rutile GeO2 by PBEsol → unit-cell parameter a 4.428 Å, unit cell dimension c 2.884 Å, crystallographic density Dx 6.145 g/cm³, average nearest-neighbor distance ⟨dNN⟩ 1.884 Å, shortest interatomic distance 1.884 Å [lab value: a = 4.4, c = 2.87 Å (C4 (rutile) type), density = 6.28 g/cm³ (rutile, 298 K)]
CdTe by PBE → maximum zone-centre vibrational frequency of the computational cell 135.8 cm⁻¹
GaInS3 (R3c), (11-20) surface plane, 9.5 Å film by PBEsol → EA 5.39 eV
rocksalt ClRb (Fm-3m), neutral point defect Rb(i), 32-atom cell by HSE06 (remark: doubtful) → total spin magnetic moment of the cell 0.990 μB
Ru (Fm-3m), (110) surface, 9.4 Å film by PBE → theoretical VBM–CBM gap 0.00 eV [lab value: bulk Ru (P63/mmc): band gap = 0 eV (a metal, no gap)]
BrCl3Cs6O (R-3c) by PBE (remark: doubtful: it includes the strain energy of another functional's geometry) → mixing enthalpy with respect to R-3c Cs6OCl4 and R-3c Cs6OBr4 6.836 meV per atom
CuO2Sn (Cm) by rVV10 → mean atomic volume 15.4 Å^3/atom
AlAs6Ga5 (P1), neutral point defect As(Ga) (site 2 of 5), 24-atom cell by PBEsol → average outward breathing displacement of the defect's nearest neighbours 0.087 Å, largest displacement magnitude among host-lattice atoms 0.127 Å
AlInN2 (I-42d), (110) surface plane, 5.0 Å film by PW91 (remark: doubtful: it includes the strain energy of another functional's geometry) → surface energy σ 1.80 J/m²
BrIPb (R3m), free-standing 2D crystal, 1 layer by vdW-DF-cx → cleavage energy 0.25 J/m²
Sb4SeTe5 (P2/m) by PBE+D3(BJ) → average interlayer distance d 9.907 Å
Al5AsN2P2 (R3m), neutral point defect V(N) (site 1 of 2), 30-atom cell, from the pure elements by PBEsol → defect formation energy 3.19 eV
Al4AuCu (I422) by PET-OMAD-S (machine-learned potential) → elastic stiffness c44 24.68 GPa
AlIn5N6 (P31m), (10-10) surface plane, 5.2 Å film by MACE-MPA-0+D3(BJ) (machine-learned potential) → surface energy σ 1.78 J/m²
half-Heusler GeHfPt by PET-MAD-S 1.6 (machine-learned potential) → modulus of rigidity (Hill average) 54.91 GPa, VRH-averaged elastic modulus E 147.3 GPa, elastic stiffness c11 203.8 GPa, elastic stiffness c12 130.8 GPa, elastic stiffness c44 72.15 GPa, VRH Poisson's ratio 0.342
Mg2SnS3 (P-3m1) by r2SCAN → unit-cell parameter a 3.809 Å, unit cell dimension c 9.573 Å, crystallographic density Dx 3.638 g/cm³, average nearest-neighbor distance ⟨dNN⟩ 2.674 Å, shortest interatomic distance 2.627 Å